Q: What does optPBE-vdW give for Te₄AsP₃Se₂ [#8]?
A: The volume is 27.2 Å³ per atom.

Q: What does MACE-MPA-0+D3(BJ) (machine-learned potential) give for MgGeO₃ ilmenite (ε_biax = +3% in the (10-10) plane, all other strains zero) (remark: without LO-TO splitting)?
A: The highest zone-center phonon frequency is 639 cm⁻¹.
In the lab, unstrained MgGeO3 (R-3) shows a highest zone-centre phonon of 719 cm⁻¹ (powder, 293 K, Raman spectroscopy).

Task: estimate the PBEsol+DMFT result for Ta2Ru2IrCo3 [C2/m].
Answer: calculated band gap 0.00 eV

Q: What does PBEsol give for Na4HClBr2 [P2/m]?
A: The mean electron effective mass is 0.57 electron masses.